r2SCAN gives CdAl2S4 (space group #62) an atomic volume of 20.2 Å³/atom. As measured, CdAl2S4 (I-4) has a volume of 22.82 Å³/atom (diffraction).

r2SCAN predicts that ZnAl2SiN4 (space group #36) has an atomic volume of 10.3 Å³/atom.

r2SCAN+D4 gives Au2Hg (space group #63) an atomic volume of 19.9 Å³/atom.

r2SCAN gives TiAu2 (space group #139) an atomic volume of 16.9 Å³/atom. Experimentally, it has a volume of 16.74 Å³/atom (diffraction).